- Sn2In5 (#12), +1.5% uniaxial strain along [100]: r2SCAN meta-GGA volume 27 Å³ per atom
- B2 RuTi (#221): rSCAN volume 14 Å³ per atom [measured: volume 14.42 Å³/atom (diffraction)]
- Ni2Pd (#164): DFT-LDA volume 12 Å³ per atom
- C6H14F2N2O10Sn2 (#2): r²SCAN+rVV10 volume 9 Å³ per atom [measured: volume 9.83 Å³/atom (diffraction)]
- Fe5Hf4Sc (#123): WC volume 15 Å³ per atom
- LaY3Ag2 (P4/mmm), +1.2% uniaxial strain along [110]: PBEsol+SOC volume 26 Å³ per atom
- kesterite-type Cu2ZnGeSe4: DFT-LDA volume 21 Å³ per atom [measured: Cu2ZnGeSe4 (I-42m): volume 21.73 Å³/atom (diffraction)]
- Ag6CdGa (P4/mmm): DFT-LDA volume 16 Å³ per atom
- FePdSe4 (P21/c): HSE06 hybrid DFT volume 18 Å³ per atom
- TiZrHfSiSe8 (#82): MACE-MPA-0+D3(BJ) (machine-learned potential) volume 22 Å³ per atom
- Cu3V (#225): DFT (PBEsol) volume 12 Å³ per atom
- Cr7Ge (#200): DFT (PBEsol) volume 11 Å³ per atom